| formula | symmetry | case | functional | incompressibility [GPa] | experimental value |
|---|---|---|---|---|---|
| tetragonal SnNbHf | I4/mmm, no. 139 | - | r2SCAN | 136 | - |
| Ti2Ni | Fd-3m | - | r2SCAN | 151 | - |
| rhombohedral NiMg3O4 | R-3m, no. 166 | - | r2SCAN+U | 178 | - |
| SrMn7O12 | Im-3 | - | r2SCAN+U | 197 | - |
| cubic TaTi3C4 | Pm-3m, no. 221 | - | r2SCAN | 286 | - |
| orthorhombic Na2CsSb | Pmmn, no. 59 | - | r2SCAN+rVV10 | 13 | - |
| defect chalcopyrite zinc gallium telluride | - | - | r2SCAN+rVV10 | 37 | ZnGa2Te4 (alloy, I-42m): bulk modulus 39.8 GPa (295 K, diamond-anvil X-ray diffraction to 12.1 GPa) |
| orthorhombic Cu3BaO4 | Cmmm, no. 65 | - | r2SCAN | 88 | - |
| high-temperature monoclinic bismuth(III) phosphate | - | - | r2SCAN | 62 | BiPO4 (monazite-type monoclinic (phase II), P21/c): bulk modulus 101 GPa (300 K, high-pressure powder XRD) |
| trigonal AlCo3Mn2 | P-3m1, no. 164 | - | r2SCAN | 201 | - |
| monoclinic Sr2O2F2 | C2/m, no. 12 | - | r2SCAN | 78 | - |
| CaPdSn3 | I4mm | no spin | r2SCAN | 66 | - |
| Sc2Mn3Al | C2 | - | r2SCAN | 71 | - |
| monoclinic Sc2GeTe4 | C2/m, no. 12 | - | r2SCAN | 41 | - |
| triclinic Fe4Li5Si6O20 | P1, no. 1 | - | r2SCAN+U | 79 | - |
| monoclinic Ba5SiO4Cl6 | C2/c, no. 15 | - | r2SCAN | 37 | - |